Calculated properties

Formula & Symmetry & Case & Theory & Remark & Result & observed \\
\hline
B2 MgAu & - & - & PET-MAD-S 1.6 (machine-learned potential) & - & average volume per atom 17.6 Å³ per atom & volume = 17.48 Å³/atom (diffraction) \\
MgHgZnO3 & P3m1 & - & r2SCAN meta-GGA & - & bulk modulus B0 117 GPa & - \\
In2Cu3Ag & #38 & (001) plane strained biaxially by -1.2% & GGA-PBEsol & - & average volume per atom 15.4 Å³ per atom & - \\
MoWO6 & #103 & (001) plane strained biaxially by +0.5% & DFT-LDA & doubtful & orientationally averaged effective hole mass (harmonic average) 1.817 mₑ & - \\
Cd3Se2Te & #36 & -2.4% strain applied along the [100] axis & GGA-PBEsol & without LO-TO splitting & highest phonon wavenumber at q = 0 (without LO–TO splitting) 189 cm^-1 & - \\
Li3Fe3PtO8 & R-3m & - & r2SCAN meta-GGA & not the ground state & formation energy from the elements -1.64 eV per atom & - \\
TiSi5N8 & #82 & - & DFT-LDA & doubtful & orientationally averaged effective hole mass (harmonic average) 1.638 mₑ & - \\
Ti2SiGeO8 & #44 & lattice fixed to that of Sn2SiGeO8 & HSE03 & - & theoretical lowest direct bandgap 2.668 eV & - \\
tungsten mononitride & #186 & - & DFT-LDA & - & D(E) averaged from about 0.4 eV below to about 0.4 eV above EF 0.382 states/eV per atom & - \\
ZrHfGe2O8 & #119 & - & GGA-PBEsol & - & CBM effective mass 0.50 mₑ & - \\
TaVSn2S6TeSe & P3m1 & - & HSEsol & - & net magnetization 0.13 Bohr magnetons per atom & - \\
zinc-blende SiGe & - & - & GGA-PBEsol & - & formation energy from the elements 0.02 eV per atom & - \\